Computed values

At the rVV10 level, Si3Ge2 in R-3m shows a volumetric mass density of 4.259 g/cm³, an average distance from each atom to its closest neighbor of 2.797 Å, an a-axis length of 2.922 Å, a c-axis lattice parameter of 36.30 Å and an average of the 12 shortest interatomic distances from the Si site of 2.909 Å.
At the PBE level, In4AlP3As2 in R3m (-0.8% biaxial strain parallel to (0001)) (remark: doubtful: the gap is so narrow that the bands may be inverted) shows a me* of 0.03 m0.
According to vdW-DF2, PdCd3 in Pm-3m has an average DOS within approximately ±0.2 eV of the Fermi level of 0.331 states/eV per atom and an average electron speed at the Fermi level of 11.85 10⁵ m/s.
At the SevenNet-0 (machine-learned potential) level, Zr2TiN3 in P21/m (+1% biaxial strain parallel to (010)) shows a cell volume per atom of 11.6 A^3/atom.
At the PBEsol level, MnFe2Ni9 in P4/mmm (-0.8% biaxial strain parallel to (001)) shows a strain along the (001) plane normal of 0.922 %.
As measured, unstrained AlPO4 (P3221) has an electronic permittivity of 2.32 (in the basal plane, optical value quoted from Weber's handbook). As measured, unstrained AlPO4 (berlinite, P3121) has a refractive index of 1.524 (mean of ordinary and extraordinary indices, wavelength not clearly stated). According to r²SCAN, aluminum phosphate in I-4 (-1% biaxial strain parallel to (001)) has a frequency of the lowest Γ-point optical mode (negative values denote imaginary frequencies) of 133.0 1/cm, a direction-averaged optical dielectric constant of 2.110, a long-wavelength refractive index n∞ averaged over polarisation directions of 1.452 and an extraordinary minus ordinary refractive index of 0.006.
According to PBEsol, Ni4TiSiO8 in F-43m has a bulk modulus of 208 GPa.
According to GFN1-xTB (tight binding), Zr2Pt3S2Se8 in P-3m1 (+1.2% uniaxial strain along [11-20]) (remark: doubtful: it relaxed to a cell whose proportions differ from the given one's by over 8%) has an average DOS within approximately ±0.4 eV of the Fermi level of 0.605 states/eV per atom, an energy difference ΔE with respect to the unstrained lattice of -0.819 meV/atom and a σ (uniaxial, tension positive) of 1.015 GPa.
When FePd (CuAuI type, P4/mmm) is measured, the ordered moment is 2.85 μB (for Fe). At the r²SCAN level, iron palladium in R-3m shows an average DOS within approximately ±0.2 eV of the Fermi level of 0.875 states/eV per atom, an average electron speed at the Fermi level of 3.877 10⁵ m/s, a DOS spin polarization near EF of -69.15 % and a largest atomic spin magnetic moment of 3.179 Bohr magnetons.
Measurements on GeS (Pnma) find a = 10.44, b = 3.65, c = 4.3 Å (diffraction, on the paper's own axes). Measurements on unstrained GeS (Pnma) find a density of 4.24 g/cm³ (single crystal, 298 K). According to rev-vdW-DF2, orthorhombic germanium monosulfide (+1% biaxial strain parallel to (100)) has an a-axis length of 10.52 Å, a unit cell dimension b of 3.722 Å, a c-axis lattice parameter of 4.320 Å, a volumetric mass density of 4.110 g/cm³, an average distance from each atom to its closest neighbor of 2.458 Å and a shortest Ge–neighbor distance in the first coordination shell of 2.458 Å.
As measured, ZnS (F-43m) has a formation enthalpy of -206 kJ/mol (298 K, thermochemical tables). According to PBEsol, zinc sulfide in P63/mmc has an enthalpy of formation of -0.52 eV/atom.
At the SevenNet-l3i5 (machine-learned potential) level, CoNiTe2 in P-3m1 (-1% uniaxial strain along [0001]) (remark: without LO-TO splitting) shows an ω_max(Γ) of 215 1/cm.